Calculations on cesium hexabromoselenate(IV) (Cs2SeBr6) in Fm-3m, no. 225 ((001)-plane biaxial strain: -1%) with GGA-PBEsol yield an atomic volume of 33.4 Å3/atom. With GFN1-xTB (tight binding), we obtain for ordered InP0.5As0.5 in P-4m2, no. 115 (+2.25% [001] uniaxial strain, lateral dimensions fixed) (remark: without LO-TO splitting) a maximum zone-center phonon frequency (no LO-TO splitting) of 313 1/cm. With rSCAN, we obtain for ordered SnSe1.5Te0.5 in P3m1, no. 156 (remark: doubtful: it includes the strain energy of another functional's geometry) a ΔEf of -0.10 eV/atom. With HSE06@PBE, we obtain for Hf1 O6 Sn1 Sr2 in I4/m, no. 87 ((001)-plane biaxial strain: -1.5%) a calculated energy band gap of 6.21 eV. With GGA-PBEsol, we obtain for Ag4 Bi1 in Ccce, no. 68 (at 0.5 GPa) a DOS within ~0.2 eV of EF of 0.317 states/eV per atom. Calculations on lead(II) zirconate (PbZrO3) in P4mm, no. 99 ((001)-plane biaxial strain: +0.75%) with MACE-MPA-0 (machine-learned potential) yield an atomic volume of 15.3 Å3/atom. Experiment gives unstrained PbZrO3 (Pbam) a volume of 14.25 Å³/atom (300 K, diffraction). Calculations on B6 Mo5 in Cmmm, no. 65 (biaxially strained by +3% in the (010) plane, cell otherwise fixed) with GGA-PBEsol yield a mean nearest-neighbor separation of 2.077 angstrom, a shortest Mo–X distance (X in the first shell) of 2.308 angstrom and a longest center-to-vertex distance in the Mo coordination polyhedron of 2.503 angstrom. Calculations on Co1 Fe2 O6 Sr3 in P4/mmm, no. 123 with PET-OMat-S (machine-learned potential) yield an atomic volume of 14.2 Å3/atom. With SevenNet-l3i5 (machine-learned potential), we obtain for Hf2 Nb1 O8 Ti1 in Cmm2, no. 35 a K0 of 203 GPa. Calculations on Co3 Fe4 in R3, no. 146 (at 5 GPa) with GGA-PBE yield a magnetic moment of 2.12 μB/atom. Calculations on an atomically thin sheet of plumbous oxide (PbO) (constrained to the SnO lattice) with r2SCAN meta-GGA yield an electron affinity χ of 1.54 eV. With GGA-PBE, we obtain for ordered PbSe0.25Te0.75 in R3m, no. 160 an electron band mass of 0.34 m_e. Calculations on O3 Ti1 V1 in R3c, no. 161 with DFT-LDA yield a magnetic moment of 0.00 μB/atom. With DFT-LDA, we obtain for ordered W0.5Mo0.5Te2 in P3m1, no. 156 (remark: doubtful: it includes the strain energy of another functional's geometry) a ΔEf of -0.14 eV/atom. With GGA-PBEsol, we obtain for ordered W0.5Mo0.5C in Pmm2, no. 25 ([010] axis strained uniaxially by +0.8%) an atomic volume of 10.3 Å3/atom. Calculations on As2 In3 Sb1 in Cm, no. 8 with PBE+D2 (remark: doubtful: it includes the strain energy of another functional's geometry) yield a total energy with respect to the Cm configuration with 50% unlike-atom pairs of 5.808 meV/atom. With MACE-MPA-0 (machine-learned potential), we obtain for Pb1 S1 Sn1 Te1 in Cm, no. 8 a VRH shear modulus G of 13.44 GPa, a Hill Young's modulus EH of 35.18 GPa, a maximum zone-centre vibrational frequency of the computational cell of 166.7 1/cm and a ΔE relative to the R3m configuration of 1.351 meV/atom. Calculations on Ag6 In1 Sn1 in P4/mmm, no. 123 ((100)-plane biaxial strain: +1%) with GGA-PBE yield a calculated energy band gap of 0.00 eV. With GW (G₀W₀@PBEsol), we obtain for cesium hexafluorostannate(IV) (Cs2SnF6) in Fm-3m, no. 225 a calculated minimum direct energy gap of 9.800 eV. With GGA-PBEsol, we obtain for NbSi2C3 in I-4m2 (-3% uniaxial strain along [001], other dimensions held) a DOS within ~0.2 eV of EF of 0.394 states/eV per atom, an elastic strain energy of 10.57 meV/atom and a σ (uniaxial, tension positive) of -9.528 GPa. With GGA-PBE, we obtain for Ge1 In2 O6 Zn1 in P-6m2, no. 187 an atomic volume of 12.6 Å3/atom. Calculations on MnPtSb in F-43m with GGA-PBE (remark: without LO-TO splitting) yield a maximum zone-center phonon frequency (no LO-TO splitting) of 168 1/cm. With GGA-PBE, we obtain for δ′-niobium(III) nitride in P6_3/mmc, no. 194 an atomic volume of 10.7 Å3/atom. Measurements on it find a volume of 10.55 Å³/atom (diffraction). Calculations on Ba1 Hf3 O6 in P4/mmm, no. 123 (constrained to the BaTi3O6 lattice) with GGA-PBEsol yield a calculated energy band gap of 0.00 eV. Calculations on antiperovskite Mn3GaC (constrained to the Mn3AlC lattice) with GGA-PBE yield a magnetic moment of 0.81 μB/atom. Experimentally, unstrained Mn3GaC (Pm-3m) has a saturation moment per atom of 0.6622 μB (powder, in a saturating field, 4.2 K, high-field magnetisation). With vdW-DF-cx, we obtain for rock-salt tantalum(IV) carbide a DOS within ~0.2 eV of EF of 0.312 states/eV per atom and an average vF of 9.646 10⁵ m/s. With PBE+D3(BJ), we obtain for 2H-tungsten(IV) selenide ((0001)-plane biaxial strain: +1.5%) an elastic strain energy of 6.164 meV/atom and a half-trace of the in-plane stress tensor (compression negative) of 3.303 GPa. With SevenNet-l3i5 (machine-learned potential), we obtain for Ge1 O6 Si2 Zn1 in R3, no. 146 (remark: doubtful: it relaxed to a cell whose proportions differ from the given one's by over 8%) a ΔEf of -2.05 eV/atom. With BLYP, we obtain for Co2 Ni1 Si6 in I4/mmm, no. 139 ([100] axis strained uniaxially by -1%) a DOS within ~0.2 eV of EF of 0.264 states/eV per atom. With GGA-PBEsol, we obtain for F6 Mg2 Na1 Rb1 in P4/mmm, no. 123 (remark: doubtful) a hole eff. mass (directional harmonic avg.) of 3.485 m_e. Calculations on Ge1 Li2 S4 Sr1 in I-42m, no. 121 ((001)-plane biaxial strain: -1.6%) with DFT-LDA yield an electron band mass of 0.39 m_e. With r2SCAN meta-GGA, we obtain for Mg3Sb2 in P-3m1 a ΔEf of -0.49 eV/atom. Experiment gives it a formation enthalpy of -68.1 kcal/mol, or -0.591 eV/atom.